DFT results

With r²SCAN+rVV10, we obtain for TiP2S6 [Fdd2, no. 43] a calculated dE_g^dir/d ln V of 0.90 eV and a B of 13.7 GPa.

Calculations on InAuSi2Te6 [C2/c, no. 15] with r²SCAN+rVV10 yield a calculated dE_g^dir/d ln V of -0.08 eV and a B of 19.3 GPa.

With DFT (r2SCAN), we obtain for HfSr2O4 [I4_1/acd, no. 142] a calculated dE_g^dir/d ln V of -5.09 eV and a B of 127 GPa.

Calculations on C6H16Cl2GeP2 [C2/c] with r²SCAN+rVV10 yield a calculated dE_g^dir/d ln V of -0.66 eV and a B of 13.1 GPa.

Calculations on SrBaNF [R3m, no. 160] with DFT (r2SCAN) yield a calculated dE_g^dir/d ln V of 1.06 eV and a B of 50.7 GPa.

Calculations on Al2SbP [P-4m2, no. 115] with r²SCAN+rVV10 yield a calculated dE_g^dir/d ln V of 0.90 eV and a B of 71.5 GPa.

In the lab, GaSe (P-6m2) shows a bulk modulus of 35.5 GPa (synchrotron X-ray diffraction in a diamond anvil cell). With r²SCAN+rVV10, we obtain for 2H β-GaSe a calculated dE_g^dir/d ln V of 0.99 eV and a B of 26.8 GPa.

Calculations on Ga2GeS4 [Cccm, no. 66] with DFT (r2SCAN) yield a calculated dE_g^dir/d ln V of -0.22 eV and a B of 45.3 GPa.